1. vacancy-ordered double perovskite Cs2SnCl6 (space group Fm-3m), at 1 GPa: DFT (PBEsol) volume 28.7 Å³ per atom [observed: Cs2SnCl6 (Fm-3m) at ambient pressure: volume 30.78 Å³/atom (diffraction)]
2. HfTaSi2O8 (space group C2/m): PBE+D3(BJ) volume 12.4 Å³ per atom
3. Ta5Mo3 (space group R32): PET-OMat-S (machine-learned potential) volume 17.6 Å³ per atom
4. Nb2Mo2Se5S (space group Pm), (001) biaxial strain, ε = +1.6%: DFT (PBE) volume 20.0 Å³ per atom
5. PdCdSi (space group Fmmm), at 4.5 GPa: DFT (PBEsol) volume 16.1 Å³ per atom
6. CaCd2 (space group I4/mmm): DFT-LDA volume 23.3 Å³ per atom
7. MoCr2 (space group Fd-3m): DFT (PBEsol) volume 12.7 Å³ per atom
8. CuGeSeTe (space group P4/mmm): DFT (PBEsol) volume 20.5 Å³ per atom
9. CuSeO4 (space group Cmcm): DFT (PBE) volume 12.7 Å³ per atom
10. Ba2TiVS6 (space group P-3m1), (11-20) biaxial strain, ε = -1.5%: CHGNet 0.3.0 (machine-learned potential) volume 22.5 Å³ per atom
11. NiGe (space group Pm-3m): TPSS volume 12.7 Å³ per atom [observed: NiGe (Pnma): volume 13.40 Å³/atom (diffraction)]
12. Ba2CuSe3 (space group P-6): SevenNet-0 (machine-learned potential) volume 39.8 Å³ per atom
13. TiV2NbO8 (space group Cmmm), uniaxial strain ∥ [100]: -1%: DFT (PBE) volume 10.7 Å³ per atom
14. Ba2PbSnF8 (space group P4mm): PBE+D3(BJ) volume 17.8 Å³ per atom
15. Ta3Nb3Sn2 (space group Pmm2), +2% uniaxial strain along [100]: DFT (PBEsol) volume 18.3 Å³ per atom
16. γ-Ni: DFT (PBEsol) volume 10.4 Å³ per atom [observed: volume 10.94 Å³/atom (diffraction)]